Computed values

With HSE06, we obtain for CdMgZnSSe2 in No. 9 (+0.75% [010] uniaxial strain) a theoretical band gap of 2.7 eV.

With HSE06, we obtain for FeNiSi2 in No. 123 a theoretical band gap of 0.0 eV.

Calculations on Ag2In2SeTe3 in No. 5 with PBEsol yield a theoretical band gap of 0.0 eV.

With LDA, we obtain for MoAl in Cm (on the lattice of VAl) a theoretical band gap of 0.0 eV.

Calculations on SnSiSe3 in No. 14 with r²SCAN+rVV10 yield a theoretical band gap of 1.9 eV.

With r²SCAN, we obtain for Ba2Ga3Si in P6/mmm (-3% biaxial strain in the (11-20) plane, other dimensions held) a theoretical band gap of 0.0 eV.

Calculations on Na2MgHgF6 in No. 146 (uniaxial ε_[1-100] = +1%, ε_⊥ = 0) with HSEsol yield a theoretical band gap of 4.9 eV.

With PBEsol, we obtain for cubic perovskite BaMoO3 in Pm-3m (+0.5% uniaxial strain along [001]) a theoretical band gap of 0.0 eV.

Calculations on ScAlN2 in No. 160 (biaxially strained by +3% in the (0001) plane, cell otherwise fixed) with HSE06 yield a theoretical band gap of 4.1 eV.

With HISS, we obtain for Y4Al3N7 in No. 160 a theoretical band gap of 1.7 eV.

Calculations on 10H-SiC in P3m1 (+1% biaxial strain in the (10-10) plane, other dimensions held) with HSE06 yield a theoretical band gap of 2.8 eV. In experiments on unstrained SiC (4H, P63mc), the band gap is 3.2 eV (indirect).

With r²SCAN0, we obtain for stannite Cu2ZnSiTe4 a theoretical band gap of 1.8 eV. As measured, it has a band gap of 1.47 eV (stannite, 300 K, direct).

With HSE06, we obtain for PtSn in No. 194 (in the unit cell of TiSn) a theoretical band gap of 0.0 eV. In the lab, unstrained PtSn (B8_1, P63/mmc) shows a band gap of 0 eV (a metal, no gap).

With HSE06, we obtain for CaMgTl2BrCl5 in No. 1 (pressure: 4 GPa) a theoretical band gap of 4.4 eV.

Calculations on KHg2GaSe4 in No. 82 with GW (G0W0 from r²SCAN) yield a theoretical band gap of 0.9 eV.

Calculations on Mg2Hg4STe5 in No. 156 with PBE0 yield a theoretical band gap of 0.5 eV.

With HSE03, we obtain for CaSnZnSb2 in No. 36 a theoretical band gap of 0.0 eV.

Calculations on FeGe2 in No. 140 (pressure: 3 GPa) with HSE06 yield a theoretical band gap of 0.0 eV. In experiments on FeGe2 (I4/mcm) at ambient pressure, the band gap is 0 eV (metallic, no gap).

With HSE06, we obtain for BaMoAsO6 in No. 149 a theoretical band gap of 1.6 eV.

With r²SCAN, we obtain for Zn4S3O in No. 186 a theoretical band gap of 2.0 eV.

With HSE06, we obtain for SrLaYAg in No. 99 (in the unit cell of CaLaYAg) a theoretical band gap of 0.0 eV.

With PBEsol+DMFT, we obtain for frohbergite (FeTe2) (pressure: 4.5 GPa) a theoretical band gap of 0.0 eV. Measurements on FeTe2 (marcasite, Pnnm) at ambient pressure find a band gap of 0.92 eV (polycrystal, thermal gap, from data above 600 K).

Calculations on Be2SnZn2Se5 in Imm2 with PBEsol yield a theoretical band gap of 0.2 eV.

Calculations on In4Sb3P in Cm (+1% uniaxial strain along [001]) with HSE06 yield a theoretical band gap of 0.0 eV.

With r²SCAN, we obtain for CdHgZn2S4 in R3m (-4.5% uniaxial strain along [11-20], other dimensions held) a theoretical band gap of 1.0 eV.

Calculations on ScZrRuFe in No. 216 ((001) in-plane biaxial strain of -0.75%) with HSE06 yield a theoretical band gap of 0.0 eV.

Calculations on HfRhCo4 in No. 216 (in the unit cell of NbRhCo4) with r²SCAN+rVV10 yield a theoretical band gap of 0.0 eV.

Calculations on IrNi in No. 221 with WC yield a theoretical band gap of 0.0 eV.

With evGW@r²SCAN, we obtain for wolframite-type GaTaO4 ((001) in-plane biaxial strain of +2.4%) a theoretical band gap of 5.9 eV. In the lab, unstrained GaTaO4 (P2/c) shows a band gap of 4.61 eV (powder, diffuse reflectance).

Calculations on Mg4ZnO5 in No. 71 ((010) in-plane biaxial strain of -3%) with HSE06 yield a theoretical band gap of 5.6 eV.

With DD-RSH-CAM, we obtain for Ba4H4At3Cl in No. 107 a theoretical band gap of 4.7 eV.

Calculations on C2HgN2S2 in No. 12 (pressure: 1.5 GPa) with rVV10 yield a theoretical band gap of 2.0 eV.